First-principles data

[DFT-HSE06] triclinic ordered Si0.5Ge0.5 [P1, No. 1], point defect Bi_Si (site 6 of 7), 1 in every 14 substituted: calculated largest energy gap near the Fermi level = 0.780 eV, calculated occupied-unoccupied gap = 0.000 eV [experimental value: Si0.5Ge0.5 (alloy, amorphous): optical gap 1.43 eV (film, hydrogenated a-Si,Ge:H, about 50 at.% Ge, magnetron sputtered, Tauc plot)]
[HISS] chalcopyrite AlCuS2 [I-42d, No. 122], point defect As_Cu, 1 in every 10 substituted: calculated largest energy gap near the Fermi level = 2.357 eV, calculated occupied-unoccupied gap = 2.357 eV [experimental value: undoped AlCuS2 (chalcopyrite, I-42d): band gap 3.49 eV (direct)]
[DFT-HSE06] tetragonal O4SnSr2 [P42/ncm, No. 138], point defect Ta_Sn, 1 in every 4 substituted: calculated largest energy gap near the Fermi level = 4.312 eV, calculated occupied-unoccupied gap = 0.000 eV [experimental value: undoped O4SnSr2 (Cmce): optical gap 4.6 eV (roughly, at an unstated temperature, by optical absorption)]
[r²SCAN0] MgV2O6 [C2/m]: calculated largest energy gap near the Fermi level = 5.204 eV, calculated occupied-unoccupied gap = 5.204 eV
[r²SCANh] pyrochlore Mn2O7Sc2, point defect Cr_Mn, 1 in every 8 substituted: calculated largest energy gap near the Fermi level = 1.825 eV, calculated occupied-unoccupied gap = 1.825 eV, net spin magnetic moment per cell = 23 μ_B, maximum local spin moment = 2.735 μ_B
[DD-r²SCANH] chalcopyrite GeMgP2, point defect Ag_Mg, 1 in every 10 substituted: calculated largest energy gap near the Fermi level = 1.303 eV, net spin magnetic moment per cell = 1 μ_B, maximum local spin moment = 0.119 μ_B [experimental value: undoped GeMgP2 (sphalerite, F-43m): band gap 2.0 eV]
[DFT-HSE06] orthorhombic NbO7Y3 [C2221, No. 20], neutral point defect Va_Y (7-fold site), 44-atom supercell (remark: doubtful): calculated largest energy gap near the Fermi level = 1.988 eV
[DFT-PBEsol] NaMnSi2O6 [C2/c], neutral Mn vacancy, 40-atom cell: calculated largest energy gap near the Fermi level = 0.729 eV, calculated occupied-unoccupied gap = 0.729 eV
[DFT-r2SCAN] CdGa2SnAs4 [I-42m], Sc substituting for Sn, 1 in 5: calculated largest energy gap near the Fermi level = 0.520 eV, calculated occupied-unoccupied gap = 0.000 eV
[SCAN+rVV10] triclinic ordered Cd0.25Zn0.75Te [P1, No. 1], neutral point defect Zn_Cd, 32-atom supercell: calculated largest energy gap near the Fermi level = 1.264 eV, calculated occupied-unoccupied gap = 1.264 eV
[r²SCAN+rVV10] tetragonal S2Si, point defect Au_Si, 1 in every 8 substituted: calculated largest energy gap near the Fermi level = 2.343 eV, calculated occupied-unoccupied gap = 0.000 eV
[DFT-HSE06] tetragonal Al3As2Ga3P4 [P-4m2, No. 115], point defect Hg_Ga (next to 4 As), 1 in every 12 substituted: calculated largest energy gap near the Fermi level = 1.190 eV, calculated occupied-unoccupied gap = 0.000 eV, maximum local spin moment = 0.116 μ_B
[DFT-HSE06] monoclinic Ge2MgO5 [C2/c, No. 15], point defect Sb_Ge (4-fold site), 1 in every 8 substituted: calculated largest energy gap near the Fermi level = 2.142 eV, calculated occupied-unoccupied gap = 0.911 eV, net spin magnetic moment per cell = 1 μ_B, maximum local spin moment = 0.195 μ_B
[HSE06+D3] HgC4N2H4Br2 [C2/m], neutral H vacancy, 26-atom cell: calculated largest energy gap near the Fermi level = 2.827 eV, calculated occupied-unoccupied gap = 2.827 eV, net spin magnetic moment per cell = 1 μ_B, maximum local spin moment = 0.445 μ_B
[DFT (LDA)] HfSe5 [Cmcm], neutral Se vacancy (6-fold site), 36-atom cell: calculated largest energy gap near the Fermi level = 0.636 eV, calculated occupied-unoccupied gap = 0.636 eV
[PBE0] rhombohedral Al2As7Ga4In [R3m, No. 160]: calculated largest energy gap near the Fermi level = 1.675 eV, calculated occupied-unoccupied gap = 1.675 eV
[r²SCAN+D3(BJ)] trigonal ordered Cd0.75Zn0.25Se0.625Te0.375 [P3m1, No. 156]: calculated largest energy gap near the Fermi level = 0.493 eV, calculated occupied-unoccupied gap = 0.493 eV
[DFT-HSE06] alpha-Ga2O3 [R-3c], Ta substituting for Ga, 1 in 16 (remark: doubtful: the moment doesn't fit the electron count, so bands are partly filled on this k-mesh): calculated largest energy gap near the Fermi level = 4.448 eV, calculated occupied-unoccupied gap = 0.000 eV, net spin magnetic moment per cell = 1.75 μ_B, maximum local spin moment = 1.240 μ_B [experimental value: undoped Ga2O3 (α, corundum, R-3c): band gap 5.1 eV]
[DD-RSH-CAM] triclinic GeH2K3NO3 [P-1, No. 2]: calculated largest energy gap near the Fermi level = 7.404 eV, calculated occupied-unoccupied gap = 7.404 eV
[DFT-PBEsol] orthorhombic Al2Ca2O5 [Ima2, No. 46], point defect Cu_Ca, 1 in every 8 substituted (remark: doubtful): calculated largest energy gap near the Fermi level = 2.628 eV
[DFT-r2SCAN] chalcopyrite AgInS2 [I-42d, No. 122], point defect Zr_In, 25% Zr-doped (remark: doubtful: the moment doesn't fit the electron count, so bands are partly filled on this k-mesh): calculated largest energy gap near the Fermi level = 1.202 eV, calculated occupied-unoccupied gap = 0.000 eV [experimental value: undoped AgInS2 (chalcopyrite, I-42d): band gap 1.87 eV (direct)]
[BLYP+D3(BJ)] high-temperature BaO3Si, point defect Lu_Ba, 25% Lu-doped: calculated largest energy gap near the Fermi level = 3.676 eV, calculated occupied-unoccupied gap = 0.000 eV
[revM06] tetragonal CaO4Ru [I41, No. 80] (remark: doubtful): calculated largest energy gap near the Fermi level = 4.116 eV
[SCAN+rVV10] triclinic MoNaO2 [P-1, No. 2]: calculated largest energy gap near the Fermi level = 1.196 eV, calculated occupied-unoccupied gap = 1.196 eV
[DFT-HSE06] cubic AlNbO4 [F-43m, No. 216], point defect N_O, 1 in every 16 substituted: calculated largest energy gap near the Fermi level = 3.554 eV, calculated occupied-unoccupied gap = 1.317 eV, net spin magnetic moment per cell = 1 μ_B
[DFT-PBEsol] ordered MoSSe0.5Te0.5, point defect As_S (site 2 of 2) in a sheet, 25% As-doped: calculated largest energy gap near the Fermi level = 1.144 eV, calculated occupied-unoccupied gap = 0.000 eV
[DFT-HSE06] α-O8V2Zn3, point defect Ge_Zn (site 1 of 2), 1 in every 6 substituted (remark: doubtful): calculated largest energy gap near the Fermi level = 2.623 eV [experimental value: undoped O8V2Zn3 (Cmce): band gap 2.96 eV (powder, UV-vis absorption edge with integrating sphere)]
[r²SCAN+rVV10] In2HfSe3 [P21/m]: calculated largest energy gap near the Fermi level = 0.344 eV, calculated occupied-unoccupied gap = 0.344 eV
[DFT-HSE06] rhombohedral Ge11Si [R3, No. 146]: calculated largest energy gap near the Fermi level = 0.490 eV, calculated occupied-unoccupied gap = 0.490 eV
[HSE12] orthorhombic CoRb2S2 [Ibam, No. 72] (remark: not the ground state): calculated largest energy gap near the Fermi level = 3.524 eV, calculated occupied-unoccupied gap = 3.524 eV, maximum local spin moment = 2.645 μ_B
[mBJ] half-Heusler TiPtGe [F-43m], Na substituting for Ge, 1 in 8 (remark: doubtful: the moment doesn't fit the electron count, so bands are partly filled on this k-mesh): calculated largest energy gap near the Fermi level = 0.258 eV, calculated occupied-unoccupied gap = 0.000 eV
[r²SCAN+rVV10] orthorhombic F5FrMnRb [Pmmm, No. 47], point defect O_F (5-fold site), 1 in every 20 substituted: calculated largest energy gap near the Fermi level = 1.229 eV, calculated occupied-unoccupied gap = 1.229 eV